crystal & space group & system & measured & functional & remark & result \\
\hline
MgScCu & P-62m & on the lattice of MgScRh & - & vdW-DF3-opt1 & - & theoretical band gap 0.00 eV \\
Ga$_{2}$AlP$_{3}$ & #119 & - & - & PBEsol+D3 & - & theoretical band gap 1.49 eV \\
SrPbSeO$_{6}$ & #149 & - & - & PET-OMat-S (machine-learned potential) & - & shear modulus (Hill average) 40.19 GPa; Young's modulus (Hill average) 103.7 GPa; elastic constant C11 181.0 GPa; elastic constant C12 89.93 GPa; elastic constant C13 39.24 GPa; elastic constant C33 100.1 GPa \\
AsSeBr & #156 & - & - & r2SCAN+D3(BJ) & - & lowest optical phonon at the zone centre (negative if imaginary) 79.48 cm⁻¹; mean lattice thermal conductivity at 300 K 2.641 W/(m K); lattice thermal conductivity across the c axis at 300 K 3.528 W/(m K); lattice thermal conductivity along the c axis at 300 K 0.869 W/(m K); mean lattice thermal conductivity at 300 K with a single isotope of each element 2.651 W/(m K) \\
W4Rh & I4/m & - & - & PBEsol & - & density of states within about 0.2 eV of the Fermi level 1.057 states/eV per atom; shear modulus (Hill average) 102.1 GPa; Young's modulus (Hill average) 275.8 GPa; elastic constant C11 448.9 GPa; elastic constant C12 197.5 GPa; elastic constant C13 270.2 GPa \\
SrCu$_{2}$SiSSe$_{3}$ & #1 & - & - & r2SCAN & - & volume 22.7 Å³/atom \\
ordered AlSn$_{0.5}$Ge$_{0.5}$Se$_{1.5}$S$_{0.5}$ & #8 & - & - & HSE06 & - & density of states within about 0.4 eV of the Fermi level 0.225 states/eV per atom; highest zone-centre vibration of the computed cell 460.7 cm⁻¹ \\
BaAg$_{2}$Sn$_{2}$ & #69 & - & BaAg2Sn2 (I4/mmm): volume = 26.26 Å³/atom (diffraction) & PBEsol & - & volume 26.0 Å³/atom \\
Mg$_{4}$RhAu & #123 & - & - & PBEsol+DMFT & - & largest lasting moment of a d shell in the paramagnet 0.033 μB; largest instantaneous moment of a d shell 0.932 μB; mass enhancement of the quasiparticles 1.021 \\
HfNi6Sn & P4/mmm & - & - & r2SCAN & - & resistivity from phonons at 300 K (in the basal plane) 17.90 μΩ cm; resistivity from phonons at 300 K (along c) 19.65 μΩ cm; electron-phonon coupling constant λ 0.087; electrons' mean free path at 300 K 18.44 nm \\
α-calcium metal & - & +3% axial strain in the [111] direction & - & MEAM (force field) & - & energy relative to the unstrained cell 2.988 meV/atom; uniaxial stress, positive in tension 0.728 GPa \\
Cd3HgSTe3 & Pm & - & - & TASK & - & mean electron mass 0.12 m_e \\
TiCdGa2 & P4/mmm & - & - & LDA & - & density of states within about 0.2 eV of the Fermi level 0.347 states/eV per atom; mean Fermi velocity 5.937 10⁵ m/s \\
Sc2BiSb5S12 & P1 & - & - & r2SCAN & - & volume 26.5 Å³/atom \\
Sc2AgAl & Cmcm & - & - & r2SCAN & - & density of states within about 0.2 eV of the Fermi level 0.636 states/eV per atom \\
Eu2Mg2SiGe & Pmc21 & - & - & PBEsol & - & density of states within about 0.4 eV of the Fermi level 2.346 states/eV per atom; spin polarisation near the Fermi level 94.74 %; shear modulus (Hill average) 37.09 GPa; Young's modulus (Hill average) 89.87 GPa; largest spin moment on one atom 6.813 μB; Poisson's ratio (Hill average) 0.211 \\
Na2CuNbS4 & I-42m & - & - & HSEsol & - & volume 23.6 Å³/atom \\
RbK3S2 & P-4m2 & - & - & HSE06 & - & theoretical smallest direct gap 3.189 eV \\
Ca$_{2}$Pd$_{2}$CoNiP$_{4}$ & #21 & - & - & PET-OMat-S (machine-learned potential) & - & shear modulus (Hill average) 54.39 GPa; Young's modulus (Hill average) 140.4 GPa; highest zone-centre vibration of the computed cell 384.9 cm⁻¹; energy of mixing from CaPdNiP2 and CaPdCoP2 in the I-4m2 structure -0.943 meV/atom; Poisson's ratio (Hill average) 0.291; longitudinal speed of sound in a polycrystal 5.704 km/s \\
Lu$_{3}$TeS$_{2}$ & #164 & lattice parameters set to La$_{3}$TeS$_{2}$ values & - & r2SCAN & - & resistivity times mean free path, ρλ (along c) 20.67 10⁻¹⁶ Ω m² \\
InGaBP$_{3}$ & #186 & - & - & r2SCAN & without LO-TO splitting & top optical phonon 701 cm-1 \\
wurtzite cadmium monosulfide & #186 & -1% axial strain in the [0001] direction & unstrained CdS (P63mc): band gap = 2.42 eV & B3PW91 & - & theoretical band gap 2.54 eV \\
LaPtSi & I41md & - & - & WC & - & density of states within about 0.2 eV of the Fermi level 0.655 states/eV per atom \\
Zr$_{2}$Ti$_{2}$PbAs & #107 & - & - & PBEsol & - & volume 19.1 Å³/atom \\